Computed values

We ran GGA-PBEsol on a two-dimensional structure of SnZrHfSe$_6$ and found that its EA is 5.34 eV.
We ran GGA-PBE on CrB-type YSi (+1.2% biaxial strain in the (100) plane) and found that its longest Si–X distance (X = first-shell neighbor) is 2.528 angstrom and its strain along the (100) plane normal is -0.760 %.
We ran SevenNet-l3i5 (machine-learned potential) on Cd$_3$Au$_2$Ni$_3$ in #47 (+3.38% shear strain between [100] and [001]) and found that its E(ε) − E(0) is 2.263 meV atom⁻¹ and its shear stress σ$_s$ is 1.324 GPa.
Experimentally, unstrained WSe2 (P63/mmc) has a bulk modulus of 72 GPa. When WSe$_2$ in #160 (on the lattice of WS2) is calculated with rev-vdW-DF2, the B$_0$ is 116 GPa.
When SnCsClIBr in #123 is calculated with r²SCAN, the average volume per atom is 41.1 Å^3/atom.
When Mg$_2$Cd$_4$SeS$_5$ in #156 is calculated with MACE-MPA-0+D3(BJ) (machine-learned potential), the B$_0$ is 56 GPa.
We ran r²SCAN on Ta$_2$O$_5$ in #65 (+2.25% biaxial strain in the (001) plane, other dimensions held) (remark: without LO-TO splitting) and found that its highest-frequency Γ mode without LO–TO splitting is 764 cm⁻¹.
When MnLi$_2$N$_2$ in #164 (+1.5% uniaxial strain along [1-100]) is calculated with HSE, the calculated bandgap is 1.81 eV.
We ran PW91 on rock-salt CrN in #225 (remark: not the ground state) and found that its net magnetic moment μ is 1.04 Bohr magnetons per atom.
When Pd$_2$BaPAs in #123 (+3% biaxial strain in the (001) plane, other dimensions held) is calculated with TPSS, the calculated bandgap is 0.00 eV.
We ran GGA-PBEsol on HfZrGe2O8 in I-4m2 and found that its lowest q = 0 optical phonon frequency ν$_{opt}$ (minus sign if imaginary) is 97.58 cm⁻¹, its relative permittivity ε$_r$ (electronic contribution, averaged over directions) is 4.413, its orientationally averaged refractive index in the long-wavelength limit is 2.101 and its signed birefringence (n$_ε$ − n$_ω$) is 0.117.
When HfSe2 in P63/mmc is calculated with PBE+SOC (remark: doubtful), the density of states within about 0.2 eV of the Fermi energy is 0.162 states/eV per atom.
When Ge$_2$N$_2$O in #36 (-0.5% biaxial strain in the (001) plane) is calculated with PET-MAD-S 1.6 (machine-learned potential), the E(ε) − E(0) is 0.375 meV atom⁻¹ and the average in-plane stress (tensile positive) is -0.907 GPa.
When HfSiO$_4$ in #65 (-3% biaxial strain in the (001) plane, other dimensions held) is calculated with GGA-PBE, the lowest q = 0 optical phonon frequency ν$_{opt}$ (minus sign if imaginary) is 82.00 cm⁻¹.
We ran GGA-PBEsol on Cd$_4$IrSr in #51 (+1.5% biaxial strain in the (001) plane) and found that its lattice constant a is 8.661 angstrom, its lattice parameter b is 4.386 angstrom, its unit-cell parameter c is 7.370 angstrom, its mass density is 8.654 g/cm³, its mean NN distance is 2.786 angstrom and its shortest center-to-vertex distance in the Cd coordination polyhedron is 2.644 angstrom.
When Zr$_2$SrBaO$_6$ in #38 is calculated with SevenNet-0 (machine-learned potential), the average volume per atom is 15.1 Å^3/atom.
When unstrained BaTiO3 (P4mm) is measured, the highest zone-centre phonon is 519 cm⁻¹ (polycrystal, Raman). We ran PET-MAD-S 1.6 (machine-learned potential) on hexagonal BaTiO3 in P63/mmc (-2% uniaxial strain along [1-100]) (remark: without LO-TO splitting) and found that its highest-frequency Γ mode without LO–TO splitting is 788 cm⁻¹.
We ran PET-OMat-S (machine-learned potential) on CuPt-ordered Ga$_2$PAs in #160 and found that its polycrystalline shear modulus in the Voigt-Reuss-Hill approximation is 42.74 GPa, its VRH-averaged elastic modulus E is 105.4 GPa, its elastic tensor component C$_{11}$ is 128.9 GPa, its elastic tensor component C$_{12}$ is 37.86 GPa, its elastic tensor component C$_{13}$ is 29.37 GPa and its elastic tensor component C$_{33}$ is 140.9 GPa.
Experiment gives VO2 (P21/c) a formation enthalpy of -713 kJ/mol (298 K). When VO2 in Imma is calculated with GGA-PBEsol (remark: doubtful: it includes the strain energy of another functional's geometry), the heat of formation is -2.40 eV per atom.
When Zn$_2$MgO$_3$ in #156 (+1.5% biaxial strain in the (0001) plane, other dimensions held) is calculated with rigid-ion Morse (force field) (remark: without LO-TO splitting), the highest-frequency Γ mode without LO–TO splitting is 657 cm⁻¹.
When Sn$_4$SeTe$_3$ in #123 (on the lattice of Ge4SeTe3) is calculated with r²SCAN, the density of states within about 0.2 eV of the Fermi energy is 0.139 states/eV per atom.
In the lab, NiAs (P63/mmc) shows a volume of 14.07 Å³/atom (diffraction). We ran GGA-PBE on nickeline (NiAs) and found that its average volume per atom is 14.6 Å^3/atom.
Experiment gives TiPbO3 (P4mm) a volume of 12.63 Å³/atom (diffraction). When cubic TiPbO$_3$ (started as Pm-3m) is calculated with r²SCAN, the average volume per atom is 12.2 Å^3/atom.
When Cu$_2$SeBr$_2$ in #47 (at 1 GPa) is calculated with r2SCAN+rVV10, the density of states within about 0.2 eV of the Fermi energy is 0.785 states/eV per atom.